Formula	Space group	Case	experiment	Functional	Remark	Result
thallium platinum oxide (Tl<sub>2</sub>Pt<sub>2</sub>O<sub>7</sub>)	Fd-3m	start: r²SCAN, carriers: both	-	G0W0@r2SCAN	-	m<sub>h</sub>* (G0W0, heaviest direction) 1.45 m₀; assured hole density-of-states effective mass (G0W0) 1.39 m₀; G₀W₀ valence-band complexity factor 0.9; assured N<sub>v</sub>*K* for holes from single-shot GW 0.9
CdCuGeO<sub>4</sub> (010) surface	P2<sub>1</sub>/c	slab: large	-	the study of adsorption in HSE06 (starting from r2SCAN's structures)	-	ΔE<sub>ads</sub>(OH) at the HSE06 level 1.37 eV
indium tin telluride (In<sub>4</sub>SnTe<sub>4</sub>)	I-43m	-	-	r2SCAN+rVV10	-	density ρ 5.23 g cm⁻³; signed distance to the hull of all other phases (positive above) 45 meV per atom; cohesive energy of the solid 3.02 eV per atom
BiS<sub>4</sub>Sb	Cmc2<sub>1</sub>	-	-	vdW-DF-cx	-	energy barrier for interlayer sliding 2.68 meV/Å^2
hafnium molybdenum silicide (Hf<sub>3</sub>Mo<sub>2</sub>Si<sub>3</sub>)	P6<sub>3</sub>/mcm	(0001) slab	-	r²SCAN	-	vacuum work function 3.85 eV
AgCuKS<sub>4</sub>Sb	I-4	-	-	HSE06+D3	-	calculated E<sub>g</sub> (direct) 2.18 eV; calculated SOC-corrected band gap 1.63 eV; density ρ 4.22 g cm⁻³; signed distance to the hull of all other phases (positive above) 28 meV per atom
MgO<sub>4</sub>S	C2/m	-	MgO4S (Pnma): volume = 11.30 Å³/atom (4 K, diffraction)	r2SCAN+rVV10	-	volume per atom 10.9 Å³ per atom
lanthanum bismuth arsenide (La<sub>4</sub>BiAs<sub>3</sub>)	I4/mmm	(100) slab	-	r²SCAN	on (100), N next to La, H to As	dissociative chemisorption energy of NH<sub>3</sub> with fragments on neighbouring sites at the r²SCAN level 0.44 eV
LiMnSb3O10	P42nm	-	-	r2SCAN+U	-	density ρ 6.05 g cm⁻³; signed distance to the hull of all other phases (positive above) 40 meV per atom
CuLi<sub>5</sub>O<sub>9</sub>Si<sub>3</sub>	P2<sub>1</sub>	-	-	the study of doping limits (r2SCAN, against HSE06's band edges)	-	upper limit of the Fermi level under n-type doping, measured down from the CBM 3.04 eV
NaHoCd2O4	Cmmm	-	-	r²SCAN	4f moments left out	magnetic moment 0.00 μB/atom
rubidium dysprosium telluride (RbDyTe<sub>2</sub>)	R-3m	(10-17) slab	-	r²SCAN	-	surface energy 0.33 J/m^2